compound; space group; expt.; method; enthalpy of formation [eV atom⁻¹]
BiZnVO5; P21/c; -; r2SCAN; -1.99
FrPt(SO4)2; P-1; -; r2SCAN; -1.33
Y2AuSn; Amm2; -; r2SCAN; -0.91
Y2Pt9Cu; P4/mmm; -; r2SCAN; -0.72
Al2O3; P-31c; Al2O3 (phase not stated): formation enthalpy = -1669.8 kJ/mol (298 K); r2SCAN; -3.22
tungsten disulfide; P-6m2; WS2 (P63/mmc): formation enthalpy = -259.4 kJ/mol (thermochemical tables); r2SCAN+rVV10; -0.89
MgAgP; P63/mmc; -; r2SCAN; -0.20
La2UZrN4; P2/m; -; r2SCAN; -1.70
YAgIn; P-62m; -; r2SCAN; -0.52
BaYPt2Zn2; P-3m1; -; r2SCAN; -0.87
La6Ir3Pt; P21/m; -; r2SCAN; -0.83
Ba3In2Sb4; Pnnm; -; r2SCAN+rVV10; -0.93
Ba2MnNbO6; C2/c; -; r2SCAN+U; -3.00
Ni2Sn2Sb; P21/m; -; r2SCAN; -0.06
CaMnO2Cl; C2/m; -; r2SCAN+U; -2.53
Y8C3As2; C2/m; -; r2SCAN; -0.73
V2RuPd6; C2/m; -; r2SCAN; -0.19
LaPd6Sb4; P-6m2; -; r2SCAN; -0.63
LiCuMnO4; Imma; -; r2SCAN+U; -1.56
KBaAu2H6; C2/c; -; r2SCAN; -0.30
BaIrSn; C2/m; -; r2SCAN; -0.56
NaPuF4; P4/mmm; -; r2SCAN+U; -3.80
NaUO2(AsO4); P-1; -; r2SCAN; -2.41
PdTeS; C2/m; -; r2SCAN; -0.30